DFT results

A neutral Ge antisite on the Sn site (site 2 of 2) in Sn3GeO8 (#71) (24-atom host supercell, chemical potentials taken from the elemental phases) was studied in DFT-PBEsol, where its formation energy equals 0.46 eV.
A neutral S antisite on the Mo site in a sheet of MoS2 (+1.5% in-plane biaxial strain, 36-atom supercell) was studied in HSE06@PBE, where its electron affinity equals 4.74 eV.
Within DFT-PBEsol, Sn2Ta2O7 (Fd-3m) is found to have a V/N of 13.6 Å³/atom. In experiments on Sn2Ta2O7 (Fd-3m), the volume is 13.04 Å³/atom (diffraction).
Within PBE+D3(BJ), the (11-20) surface of CdZnSeTe (#156) (8.7-Å-thick slab) is found to have an electron affinity of 3.77 eV.
The neutral Cu interstitial in γ-In2Se3 (Se-rich limit, 30-atom supercell) was studied in PET-MAD-S 1.6 (machine-learned potential), where its formation energy equals 0.05 eV.
Pt2NiCd (#12) was studied in DFT-r2SCAN, where its theoretical band gap Eg equals 0.00 eV.
Within DFT-PBEsol, a neutral vacant O site (next to 1 W) in MoWO6 (#99) (32-atom host supercell, chemical potentials taken from the elemental phases) is found to have a formation energy of 3.36 eV.
Within HSE06@PBE, C at the N position (site 8 of 8) in Si5GeN8 (#6) (with 6.25% carbon) is found to have a theoretical largest spacing between adjacent energy levels near the Fermi level of 2.990 eV, a theoretical energy separation between the highest filled and lowest empty states of 1.932 eV, a net spin magnetic moment per cell of 1 μ_B and a largest local spin magnetic moment μ_spin of 0.227 μ_B.
Zr at the Ta position (next to 7 Ge and 3 Si) in Ta3Ge5Si (#5) (sublattice concentration 1/9) was studied in rev-vdW-DF2 (remark: doubtful: it includes the strain energy of another functional's geometry), where its substitution energy equals -1.07 eV.
A sheet of SnSTe (Pm) (2 layers) was studied in PBE+D3(BJ), where its average DOS within approximately ±0.2 eV of the Fermi level equals 0.325 states/eV per atom.
Within DFT-PBEsol, the (10-11) surface of t-Te (9.6-Å-thick slab) is found to have a surface energy γ of 0.24 J/m².
Within DFT-PBEsol, ThCu2Ge2 (I4/mmm) (remark: without LO-TO splitting) is found to have a highest-frequency Γ mode without LO–TO splitting of 252 cm⁻¹.
The (110) surface of GaNbO4 (#12) (10.8-Å-thick slab) was studied in DFT-PBE (remark: doubtful: it includes the strain energy of another functional's geometry), where its surface energy γ equals 0.64 J/m².
K2Cu2Cl3Br3 (#8) was studied in DFT-PBEsol, where its average distance from K to its 11 nearest neighbors equals 3.479 Å.
Within DFT-PBE, a neutral Li vacancy (site 2 of 4) in NaLiS2 (P3m1) (48-atom cell) is found to have an average outward relaxation of the first-neighbor shell around the defect of 0.140 Å and a largest displacement of a host atom of 0.203 Å.
Within DFT-PBE, ScInN2 (#166) is found to have an enthalpy of formation of -0.77 eV/atom.
Within PBE+D3(BJ), a neutral Sn-on-Zr antisite in ZrSnSe4 (P-3m1) (24-atom cell, from the pure elements) is found to have a formation energy of 3.40 eV.
P substituting for S (site 2 of 3) in SnSSe (P3m1) (1 in 12) was studied in PBE+D3(BJ), where its lattice constant a equals 3.779 Å, its c lattice constant equals 17.38 Å, its mean dopant–neighbour distance over the 3 closest atoms equals 2.617 Å and its change in cell volume per atom equals -1.545 %.
InGa2AlO6 (#8) was studied in HSE06@PBE, where its theoretical band gap Eg equals 3.98 eV.
A (010) film of PtNiGeSi (about 12 Å thick) was studied in DFT-r2SCAN, where its total DOS at the Fermi energy equals 0.441 states/eV per atom.
Within optB86b-vdW, the (110) surface of Heusler LiAg2Sn (9.3-Å-thick slab) is found to have a WF of 4.27 eV.
Ag at the Cu position in Cu2FeSnS4 (#42) (sublattice concentration 1/8) was studied in DFT-PBEsol, where its net spin magnetic moment per cell equals 0.000 μ_B and its largest local spin magnetic moment μ_spin equals 2.834 μ_B.
Within DFT-PBE, Co3RuSi8 (#221) (remark: doubtful: it includes the strain energy of another functional's geometry) is found to have an alloy formation enthalpy from the Fm-3m parent compounds CoSi2 and RuSi2 of 8.358 meV/atom.
A neutral vacant Se site in WMoSeTe3 (#156) (24-atom host supercell, chemical potentials taken from the elemental phases) was studied in MACE-MPA-0 (machine-learned potential) (remark: doubtful: it includes the strain energy of another functional's geometry), where its formation energy equals 2.85 eV.